Computed values

formula, symmetry, system, theory, volume [Å³ per atom], measured
Cu1 La1 O4 Sr1, "Cmcm, No. 63", -, MACE-MPA-0 (machine-learned potential), 13.5, -
Mg4Zn3O7, R-3m, +2.25% uniaxial strain along [0001], DFT (PBEsol), 9.6, -
Ge1 Si1 Ti1 Zr1, "Pm, No. 6", at 12 GPa, PET-OMAD-S (machine-learned potential), 15.0, -
Co2 Mo1 P4 V1, "P-6m2, No. 187", -1.5% uniaxial strain along [0001], DFT (PBE), 13.0, -
Cd1 Hg1 Se2, "P4/mmm, No. 123", -, MACE-MPA-0 (machine-learned potential), 24.2, -
Hf2 Nb1 O8 Zr1, "P-4m2, No. 115", -0.75% uniaxial strain along [110], DFT (PBE), 11.1, -
VS2, Pa-3, -2% biaxial strain in the (001) plane, DFT (PBEsol), 15.5, -
Nb1 Se5 Ta1, "Cmcm, No. 63", -, PET-OMat-S (machine-learned potential), 40.6, -
CdYPd, P-62m, -, DFT (PBEsol), 21.0, -
Ta4MoWCo2, P4/mmm, +1.5% biaxial strain in the (110) plane, CHGNet 0.3.0 (machine-learned potential), 16.1, -
Bi1 Sb3 Se1 Te5, "R3m, No. 160", +2% biaxial strain in the (0001) plane, PBE+D3(BJ), 31.6, -
Ag1 Bi1 O2, "R-3m, No. 166", -, vdW-DF-cx, 18.7, -
NbAs, I41md, -, DFT (PBEsol), 17.2, volume = 17.39 Å³/atom (diffraction)
face-centered cubic silver, -, -, GFN1-xTB (tight binding), 18.9, volume = 17.06 Å³/atom (diffraction)
C2 Si1 Ti1, "P6_3mc, No. 186", -, DFT (PBE), 11.8, -
In3 P2 Sb1, "Imm2, No. 44", -, DFT (PBEsol), 28.2, -
Al1 In2 N6 Sc3, "C2/m, No. 12", +1.5% biaxial strain in the (001) plane, DFT (PBE), 11.8, -
10H-ZnS, P63mc, -1.6% biaxial strain in the (0001) plane, r2SCAN meta-GGA, 19.1, "unstrained ZnS (10-layer polytype, P63mc): volume = 19.76 Å³/atom (diffraction)"
GeSb2Te4, R-3m, +1.2% biaxial strain in the (0001) plane, DFT (PBEsol), 29.1, -
beta-silicon nitride, -, at 3 GPa, PET-OMat-S (machine-learned potential), 10.5, "Si3N4 (P63/m) at ambient pressure: volume = 10.39 Å³/atom (200 K, diffraction)"
Ba2 F12 Ge1 Sn1, "C2/m, No. 12", -, DFT (PBEsol), 14.4, -
Hf1 Mg2 O6 Si1, "R3, No. 146", -, DFT (PBE), 10.4, -
Co2SiO4, Fd-3m, +1% biaxial strain in the (001) plane, DFT (PBE), 9.8, "unstrained Co2SiO4 (Pnma): volume = 10.56 Å³/atom (300 K, diffraction)"
Bi2 Hg1 Si1, "P3m1, No. 156", at 6 GPa, DFT (PBE), 31.6, -
Ge1 Si5, "Cm, No. 8", -1.2% biaxial strain in the (001) plane, GFN1-xTB (tight binding), 23.7, -
S1 Te1 Zn2, "P3m1, No. 156", -, DFT-LDA, 22.7, -
Ba2HfZrO6, P4/mmm, -, WC, 14.6, -
Cd1 O2 Zn1, "P3m1, No. 156", -, DFT (PBEsol), 13.9, -
B2 N6 Sc3 Y1, "Cm, No. 8", -, DFT (PBEsol), 14.5, -
S3 Se1 Ta2, "P3m1, No. 156", -, optB88-vdW, 20.4, -
La2 P2 Te1 Zn1, "P-6m2, No. 187", +0.75% biaxial strain in the (0001) plane, DFT (PBE), 33.9, -
GeSiO4, C2221, -, DFT (PBE), 15.2, -